Calculated properties

Task: estimate the HSE06@PBE result for GeSiO4 (space group Pmn2_1, no. 31).
Answer: calculated largest spacing between adjacent energy levels near the Fermi level 4.894 eV and calculated energy gap between occupied and unoccupied states 4.894 eV

Q: What does HSE06 give for WMo3SeTe7 (space group P3m1, no. 156)?
A: The calculated largest spacing between adjacent energy levels near the Fermi level is 0.954 eV and the calculated energy gap between occupied and unoccupied states is 0.954 eV.

Task: estimate the PBEsol result for a substitutional Pb impurity at the Cr site (Pb_Cr) in copper chromium disulfide (space group R3m, no. 160) (1 in every 7 substituted).
Answer: calculated largest spacing between adjacent energy levels near the Fermi level 0.268 eV and calculated energy gap between occupied and unoccupied states 0.268 eV
Measurements on CuCrS2 (R3m) find a band gap of 0.83 eV (nanostructure, UV-vis-NIR absorption).

Task: estimate the r2SCAN+rVV10 result for a neutral O interstitial defect (O_i) in Zr3PtS8 (space group R-3m, no. 166) (cell size N_atoms = 24) (remark: doubtful).
Answer: calculated largest spacing between adjacent energy levels near the Fermi level 0.488 eV